{"compound": "Lu2InGaO6", "space_group": "P-6m2", "method": "SevenNet-0 (machine-learned potential)", "arithmetic mean of the Voigt and Reuss shear moduli [GPa]": 61.20, "Young's modulus E in the Hill approximation [GPa]": 162.6, "elastic constant C11 [GPa]": 237.8, "elastic constant C12 [GPa]": 128.9, "elastic constant C13 [GPa]": 120.0, "elastic constant C33 [GPa]": 209.3}
{"compound": "RuPdGe", "space_group": "#129", "method": "PET-OMat-S (machine-learned potential)", "E_f [eV per atom]": -0.13}
{"compound": "In4BP3As2", "space_group": "#160", "method": "GFN1-xTB (tight binding)", "volume [A^3/atom]": 24.3}
{"compound": "GeSi3O8", "space_group": "C2/m", "method": "PBEsol", "a [Å]": 8.489, "length of lattice vector b [Å]": 5.465, "lattice parameter c [Å]": 4.256, "volumetric mass density [g/cm3]": 4.792, "mean nearest-neighbor separation [Å]": 1.777, "cell angle beta (conventional cell) [degrees]": 90.44}
{"compound": "TaNbCN", "space_group": "#25", "system": "uniaxial strain ∥ [010]: +2%", "method": "PET-OMat-S (machine-learned potential)", "strain energy per atom [meV/atom]": 6.158, "uniaxial stress (+ tensile, − compressive) [GPa]": 8.907}
{"compound": "YZr2Ni3Al3", "space_group": "#44", "system": "biaxial ε∥ = +2.4%, (001) plane", "method": "MACE-MPA-0 (machine-learned potential)", "volume [A^3/atom]": 17.1}
{"compound": "LaMn2Ge2", "space_group": "#139", "method": "PBEsol", "total magnetic moment per atom [μB per atom]": 0.81, "lab value": "saturation moment per atom = 0.62 μB (single crystal, 0 K, magnetization)"}
{"compound": "FeSe2", "space_group": "#194", "method": "revTPSS", "total magnetic moment per atom [μB per atom]": 0.63}
{"compound": "LiAgCl2", "space_group": "#166", "system": "uniaxial strain ∥ [0001]: -2%", "method": "PBEsol", "hole effective mass mh* harmonically averaged over directions [m_0]": 0.976, "strain energy per atom [meV/atom]": 0.773, "uniaxial stress (+ tensile, − compressive) [GPa]": -0.640}
{"compound": "HfMoN2", "space_group": "P-3m1", "system": "-0.8% biaxial strain in the (10-10) plane", "method": "r2SCAN", "theoretical band gap Eg [eV]": 0.00}
{"compound": "Pb7S4Se3", "space_group": "#166", "system": "uniaxial strain ∥ [11-20]: -3%", "method": "SevenNet-0 (machine-learned potential)", "strain energy per atom [meV/atom]": 3.367, "uniaxial stress (+ tensile, − compressive) [GPa]": -1.268}
{"compound": "LaCuZn", "space_group": "#44", "system": "same cell size and shape as CeCuZn", "method": "LDA", "density of states within about 0.2 eV of the Fermi energy [states/eV per atom]": 0.610}
{"compound": "ordered ScIn0.5Al0.5O3", "space_group": "#187", "method": "PBEsol", "volume [A^3/atom]": 11.7}
{"compound": "cubic SrTiO3", "space_group": "Pm-3m", "method": "PW91", "theoretical minimum direct band gap [eV]": 2.198, "lab value": "smallest direct gap = 3.77 eV (cubic perovskite, single crystal, 300 K, spectroscopic ellipsometry)"}
{"compound": "FeCu3", "space_group": "#123", "method": "EAM (force field)", "remark": "doubtful", "K0 [GPa]": 130}
{"compound": "BeHg3S3Se", "space_group": "R3m", "method": "RPBE", "E_f [eV per atom]": -0.33}
{"compound": "Li4Co3OF8", "space_group": "#8", "system": "biaxial ε∥ = -1%, (100) plane", "method": "PBEsol", "total magnetic moment per atom [μB per atom]": 0.56}
{"compound": "AgCu2Sn", "space_group": "#216", "system": "same cell size and shape as AgCu2Ga", "method": "PBEsol", "density of states within about 0.2 eV of the Fermi energy [states/eV per atom]": 0.197, "average electron speed at the Fermi level [10⁵ m/s]": 13.21}
{"compound": "BaMgOS", "space_group": "#63", "method": "r2SCAN", "E_f [eV per atom]": -2.49}
{"compound": "NaAuCl2", "space_group": "Amm2", "system": "at 2 GPa", "method": "PBEsol", "volume [A^3/atom]": 19.9}
{"compound": "SnGeSb4Te8", "space_group": "Cm", "method": "SevenNet-0 (machine-learned potential)", "volume [A^3/atom]": 35.6}
{"compound": "PtNiCu2", "space_group": "#12", "method": "PBE", "density of states at the Fermi level [states/eV per atom]": 0.590, "average electron speed at the Fermi level [10⁵ m/s]": 4.593, "arithmetic mean of the Voigt and Reuss shear moduli [GPa]": 69.36, "Young's modulus E in the Hill approximation [GPa]": 184.8, "ν_VRH": 0.333, "aggregate compressional wave velocity VP [km/s]": 4.709}
{"compound": "Ca4NSbBr2", "space_group": "#119", "system": "pressure: 2 GPa", "method": "PBEsol", "a [Å]": 5.726, "lattice parameter c [Å]": 12.09, "volumetric mass density [g/cm3]": 3.820, "mean nearest-neighbor separation [Å]": 2.661, "distance from bromine to the closest atom in its first coordination shell [Å]": 2.863, "first-shell Br bond distance (max.) [Å]": 3.071}
{"compound": "ZrSeS", "system": "atomically thin sheet", "method": "PBEsol", "remark": "doubtful", "ionization potential [eV]": 6.05}